Computed values

- trigonal Sc₁₆H (space group P3m1), treated as non-magnetic: DFT (r2SCAN) E_f -0.03 eV atom⁻¹
- tetragonal Pd₂Au (space group I4/mmm): DFT (r2SCAN) theoretical density 14.39 g/cm^3, E_compound − E_competing phases 23 meV/atom, cohesive energy Ec 3.93 eV atom⁻¹, density of states at the Fermi level 1.20 per eV per atom
- monoclinic Sr₇CuTi₆Ir₂O₂₄ (space group Cm): DFT (r2SCAN) bulk modulus B 170 GPa
- orthorhombic Cd₂ZnSe₂S (space group Cmc2₁), (100) facet: r²SCAN+rVV10 specific surface energy 0.48 J/m^2
- Sr3MnTiO7 (space group Cmcm): r²SCAN+U bulk modulus B 154 GPa
- orthorhombic TmFe₃Si₂ (space group Pmmn): DFT (r2SCAN) bulk modulus B 125 GPa
- weberite-type Ho₃TaO₇: hybrid DFT (HSE06) (remark: without spin-orbit coupling) HSE06 conduction-band complexity factor 1.1, HSE06 electron effective mass along the lightest direction 0.77 m_e, maximum eigenvalue of the electron effective mass tensor at the HSE06 level 3.15 m_e, smallest HSE06-calculated vertical energy difference between the electron band and the next band near the CB edge 0.17 eV, assured n-type complexity factor calculated with the HSE06 hybrid functional 1.1, assured HSE06 electron DOS effective mass 1.51 m_e
- orthorhombic Nb₄C₂P (space group Cmcm): DFT (r2SCAN) theoretical VBM–CBM gap 0.00 eV
- orthorhombic Ag₂SnTe₂S (space group Cmc2₁): HSE06 with spin-orbit coupling theoretical VBM–CBM gap 0.50 eV
- monoclinic SrSiN₂ (space group P2₁/c): DFT (r2SCAN) theoretical density 4.33 g/cm^3, E_compound − E_competing phases -90 meV/atom, cohesive energy Ec 5.40 eV atom⁻¹
- cubic NaBaAlH₆ (space group F-43m): DFT (r2SCAN) modulus of elasticity in shear 21 GPa, tensile modulus 51 GPa
- tetragonal CeCoSb₂ (space group P4/nmm): DFT (r2SCAN) E_f -0.69 eV atom⁻¹
- NaAu2Sb2 (space group C2/m), (31-1) surface: r²SCAN+rVV10 specific surface energy 0.56 J/m^2
- hexagonal Hf₄CdC₃ (space group P6₃/mmc), (0001) facet: RPBE RPBE ΔE_ads(*O) -3.238 eV
- triclinic Nb₄₈Si₁₅As (space group P1): DFT (r2SCAN) bulk modulus B 189 GPa
- corundum-type In₂O₃ (space group R-3c), (0001) facet: r²SCAN+rVV10 specific surface energy 1.57 J/m^2
- triclinic Mg₄AuTi₅O₁₆ (space group P1): DFT (r2SCAN) E_f -2.79 eV atom⁻¹
- Na₂SO₄-V: hybrid DFT (HSE06) theoretical minimum vertical gap between the valence and conduction bands 7.14 eV
- tetragonal Hf₅N₄ (space group I4/m), (001) facet, slab: large: RPBE RPBE ΔE_ads(*H) -0.39 eV
- Bi2Ga4O9 (space group Pbam): HSE06 with spin-orbit coupling where it matters, over all directions effective mass of electrons 0.73 m_e
- Nb2C (space group Pnma), dilute Rh solute: DFT (r2SCAN) solution energy of Rh 0.90 eV, ΔH_sol(Rh) at saturation 1.57 eV, volume change per Rh solute atom -4.3 Å³
- monoclinic TiV₄W (space group C2/m), (011) facet: DFT (r2SCAN) electron work function 3.66 eV
- tetragonal La₃In₄Ge (space group I4/mcm): DFT (r2SCAN) atomic volume 28.7 Å³/atom
- orthorhombic LiB₆C (space group Amm2): r²SCAN+rVV10 bulk modulus B 204 GPa
- rhombohedral Zn₂SiO₄ (space group R-3), substitutional Sc on the Si site (ScSi): r²SCAN, against HSE06's band edges acceptor charge transition level referenced to the VBM 1.89 eV, distance of the deepest charge transition level from the closer band edge 1.89 eV, defect PL peak position 1.94 eV, classical carrier capture barrier ΔEb 0.93 eV
- Mg6Pt (space group Cmcm), (110) surface: DFT (r2SCAN) specific surface energy 0.85 J/m^2
- cubic AlN (space group F-43m): QSGW minimum vertical gap Eg,dir in qsGW 7.17 eV; vs expt.: AlN (F-43m): smallest direct gap 5.93 eV (film, spectroscopic ellipsometry)
- rhombohedral BiSbTe₃ (space group R3m): HSE06+D3 net magnetization 0.00 Bohr magnetons per atom
- orthorhombic SrPtIn₄ (space group Cmcm): DFT (r2SCAN) theoretical density 8.34 g/cm^3, E_compound − E_competing phases -1 meV/atom, cohesive energy Ec 3.46 eV atom⁻¹, density of states at the Fermi level 0.32 per eV per atom
- trigonal MgSb₄Te₇ (space group P-3m1): vdW-DF3-opt2 atomic volume 31.6 Å³/atom
- monoclinic HfTi₂O₆ (space group C2/m), (10-1) facet: r²SCAN+rVV10 specific surface energy 1.09 J/m^2
- tetragonal PrIr₂Zn₄ (space group P4₂/mnm), (100) facet: DFT (r2SCAN) specific surface energy 1.25 J/m^2